DFT results

With WC, we obtain for Sc3LaN [#221] a volume of 19.6 Å³ per atom.
With PET-OMAD-S+D3(BJ) (machine-learned potential), we obtain for HfSSe [#156] (-1.5% uniaxial deformation along [1-100]) a volume of 21.2 Å³ per atom.
Calculations on ZrSnSSe3 [#156] with r²SCAN+rVV10 yield a volume of 25.3 Å³ per atom.
With LDA, we obtain for ordered In0.25Ga0.75Se0.75S0.25 [#156] (under 6 GPa) a volume of 21.2 Å³ per atom.
Calculations on TiO2(B) [C2/m] (-0.75% uniaxial strain along [010]) with Buckingham (force field) yield a volume of 11.9 Å³ per atom. Experiment gives unstrained TiO2 (P42/mnm) a volume of 10.41 Å³/atom (diffraction).
With GGA-PBEsol, we obtain for α-NaBH4 [#216] a volume of 9.0 Å³ per atom.
With PBE+D3(BJ), we obtain for LiYNCl [#160] a volume of 15.9 Å³ per atom.
With r²SCAN, we obtain for h-WO3 [#191] a volume of 15.1 Å³ per atom. As measured, it has a volume of 14.99 Å³/atom (diffraction).